Simulation summary

crystal & space group & case & functional & remark & result & lab value \\
\hline
NiAl2In & P2/m & +1.2% biaxial strain in the (001) plane & PBE & doubtful & electronic DOS in a window of about ±0.2 eV centered on the Fermi energy 0.297 states/eV per atom; strain energy 1.887 meV atom⁻¹ & - \\
calcium iron gallium oxide Ca$_{3}$FeGaO$_{6}$ & No. 167 & - & PBE+U & - & volume per atom 12.1 A^3/atom & - \\
Au2CuSn3 & P-3m1 & +2% uniaxial strain along [1-100] & PET-OMat-S (machine-learned potential) & - & strain energy 1.634 meV atom⁻¹; uniaxial stress σ (positive in tension) 1.111 GPa & - \\
tungsten molybdenum chromium nitride W$_{2}$MoCrN$_{4}$ & No. 156 & - & SevenNet-0 (machine-learned potential) & - & volume per atom 10.0 A^3/atom & - \\
Pd-Sn compound PdSn$_{4}$ & No. 68 & - & PBE & - & E$_{form}$ -0.23 eV atom⁻¹ & formation enthalpy = -135 kJ/mol, or -0.2798 eV/atom \\
In$_{3}$GaSe$_{2}$S$_{2}$ & No. 156 & - & PBE+D3 & - & electron effective mass m* 0.11 m_e & - \\
indium aluminum nitride InAlN$_{2}$ & No. 156 & uniaxial [0001] strain of +1%, laterally clamped & PBEsol & doubtful & ε$_{∞}$ (isotropic average) 6.551 & - \\
L10 AuCu & No. 123 & (001)-plane biaxial strain: +2%, cell clamped out of plane & r2SCAN+D4 & - & electronic DOS in a window of about ±0.2 eV centered on the Fermi energy 0.299 states/eV per atom; average Fermi velocity 12.03 10⁵ m/s & - \\